{"formula": "Pt2Ga3 intermetallic", "sg": "P-3m1", "case": "substitutional Cu on the Pt site, 1 of 12 replaced", "xc": "PBEsol", "a [Å]": 4.238, "unit-cell edge length c [Å]": 5.205, "mean dopant–neighbour distance over the 11 closest atoms [Å]": 2.680, "change in average atomic volume [%]": -0.468}
{"formula": "Al2Sc5N7 (aluminum scandium nitride)", "sg": "I-4m2", "case": "substitutional C on the N site (site 3 of 4), 7.14% C substitution", "xc": "PBEsol", "a [Å]": 3.344, "unit-cell edge length c [Å]": 33.14, "mean dopant–neighbour distance over the 4 closest atoms [Å]": 2.087, "change in average atomic volume [%]": 1.006}
{"formula": "SrAu2As2 (strontium gold arsenide)", "sg": "P4/nmm", "xc": "PBEsol", "a [Å]": 4.515, "unit-cell edge length c [Å]": 10.62, "density ρ [g/cm^3]": 9.691, "average nearest-neighbor distance ⟨d_NN⟩ [Å]": 2.748, "minimum interatomic distance [Å]": 2.508}
{"formula": "rutile germanium(IV) oxide", "xc": "PBE", "a [Å]": 4.470, "unit-cell edge length c [Å]": 2.894, "density ρ [g/cm^3]": 6.009, "average nearest-neighbor distance ⟨d_NN⟩ [Å]": 1.892, "minimum interatomic distance [Å]": 1.892, "experiment": "a = 4.396 Å (298 K, X-ray powder diffraction), density 6.239 g/cm³ (α, tetragonal, 293 K)"}
{"formula": "Li2SnWO6 (lithium tin tungsten oxide)", "sg": "R3", "xc": "r2SCAN", "a [Å]": 5.129, "unit-cell edge length c [Å]": 13.70}
{"formula": "In2PAs", "sg": "P3m1", "case": "substitutional Ge on the In site (next to 3 As and 1 P), 1 of 18 replaced", "xc": "PBE", "a [Å]": 4.280, "unit-cell edge length c [Å]": 6.981, "mean dopant–neighbour distance over the 4 closest atoms [Å]": 2.513, "change in average atomic volume [%]": -0.656}
{"formula": "InGaSe2 (indium gallium selenide)", "sg": "P3m1", "case": "substitutional Pb on the Ga site (site 2 of 2), 1 of 8 replaced", "xc": "PBE+D3(BJ)", "a [Å]": 3.946, "unit-cell edge length c [Å]": 16.26, "mean dopant–neighbour distance over the 4 closest atoms [Å]": 2.845, "change in average atomic volume [%]": 2.478}
{"formula": "BiTl2SbSe4", "sg": "C2/m", "xc": "PBEsol", "a [Å]": 14.94, "cell length b [Å]": 4.197, "unit-cell edge length c [Å]": 7.270, "density ρ [g/cm^3]": 7.789, "average nearest-neighbor distance ⟨d_NN⟩ [Å]": 2.966, "conventional-cell β [degrees]": 99.31}
{"formula": "As2SbTe3", "sg": "P3m1", "case": "substitutional I on the Te site (site 6 of 6), 1 of 18 replaced", "xc": "PBE", "a [Å]": 4.192, "mean dopant–neighbour distance over the 6 closest atoms [Å]": 3.243, "change in average atomic volume [%]": 1.268}
{"formula": "SnSi3 (tin silicide)", "sg": "P-4m2", "xc": "PBE", "a [Å]": 4.061, "unit-cell edge length c [Å]": 5.790}
{"formula": "PtNiSi2", "sg": "Pm", "xc": "PBEsol", "a [Å]": 5.330, "cell length b [Å]": 3.478, "unit-cell edge length c [Å]": 11.59, "density ρ [g/cm^3]": 9.582, "average nearest-neighbor distance ⟨d_NN⟩ [Å]": 2.336, "conventional-cell β [degrees]": 90.19}
{"formula": "TaSiC2", "sg": "R3m", "case": "substitutional Al on the Si site, 1 of 7 replaced", "xc": "PBE", "a [Å]": 3.241, "unit-cell edge length c [Å]": 16.59, "mean dopant–neighbour distance over the 4 closest atoms [Å]": 2.067, "change in average atomic volume [%]": 1.039}
{"formula": "Co2NiSi6 (cobalt nickel silicide)", "sg": "C2/m", "xc": "PBE", "a [Å]": 5.372, "cell length b [Å]": 5.372, "unit-cell edge length c [Å]": 8.504}
{"formula": "K2Ag2SiGeO6", "sg": "C2", "case": "Ni substituting for Ag (site 2 of 2), 1 in 6", "xc": "PBEsol", "a [Å]": 6.166, "cell length b [Å]": 10.87, "unit-cell edge length c [Å]": 5.194, "mean dopant–neighbour distance over the 2 closest atoms [Å]": 1.948, "change in average atomic volume [%]": -2.335}
{"formula": "RhCd2 intermetallic", "sg": "P4/mmm", "case": "at a (001) biaxial strain of -0.8%", "xc": "PBEsol", "a [Å]": 4.480, "unit-cell edge length c [Å]": 3.017}
{"formula": "Y3InN4", "sg": "R-3m", "case": "Zr substituting for Y (site 1 of 2), 1 in 12", "xc": "r2SCAN", "a [Å]": 3.422, "unit-cell edge length c [Å]": 33.01, "mean dopant–neighbour distance over the 6 closest atoms [Å]": 2.307, "change in average atomic volume [%]": -1.343}
{"formula": "CaIrSi3 (calcium iridium silicide)", "sg": "I4mm", "case": "substitutional As on the Si site (5-fold site), 1 of 15 replaced", "xc": "PBE", "a [Å]": 4.225, "unit-cell edge length c [Å]": 9.946, "mean dopant–neighbour distance over the 5 closest atoms [Å]": 2.640, "change in average atomic volume [%]": 0.869}
{"formula": "WTi3O8 (tungsten titanium oxide)", "sg": "Cmmm", "case": "substitutional Bi on the Ti site (site 1 of 2), 1 of 6 replaced", "xc": "PBE", "a [Å]": 6.658, "cell length b [Å]": 6.840, "unit-cell edge length c [Å]": 6.129, "mean dopant–neighbour distance over the 6 closest atoms [Å]": 2.293, "change in average atomic volume [%]": 6.524}
{"formula": "Al3Ni2 intermetallic", "sg": "R-3m", "xc": "PBEsol", "a [Å]": 2.746, "unit-cell edge length c [Å]": 29.79, "density ρ [g/cm^3]": 5.078, "average nearest-neighbor distance ⟨d_NN⟩ [Å]": 2.459, "minimum interatomic distance [Å]": 2.453, "experiment": "Al3Ni2 (P-3m1): density 4.787 g/cm³ (X-ray)"}
{"formula": "YCI", "case": "2D sheet", "xc": "PBE", "a [Å]": 3.905, "cell length b [Å]": 7.300, "z_max − z_min of the atomic positions [Å]": 6.957}
{"formula": "Hf3ZrSe8 (hafnium zirconium selenide)", "sg": "P-3m1", "xc": "PBE+D3(BJ)", "a [Å]": 3.719, "unit-cell edge length c [Å]": 24.28}
{"formula": "hafnium(IV) selenide", "case": "substitutional vanadium on the Hf site in a sheet, 1 of 12 replaced", "xc": "PBEsol", "a [Å]": 3.669, "z_max − z_min of the atomic positions [Å]": 3.192, "mean dopant–neighbour distance over the 6 closest atoms [Å]": 2.551, "per-atom area change ΔA/A_0 [%]": -2.263}
{"formula": "PtSTe", "sg": "P-3m1", "case": "Sb substituting for Te, 1 in 8", "xc": "r2SCAN+D3(BJ)", "a [Å]": 3.805, "unit-cell edge length c [Å]": 9.926, "mean dopant–neighbour distance over the 3 closest atoms [Å]": 2.661, "change in average atomic volume [%]": -0.624}
{"formula": "Fe2Pt3Ni intermetallic", "sg": "P2/m", "xc": "PBE", "a [Å]": 4.617, "cell length b [Å]": 2.726, "unit-cell edge length c [Å]": 6.594, "density ρ [g/cm^3]": 15.13, "average nearest-neighbor distance ⟨d_NN⟩ [Å]": 2.666, "conventional-cell β [degrees]": 91.85}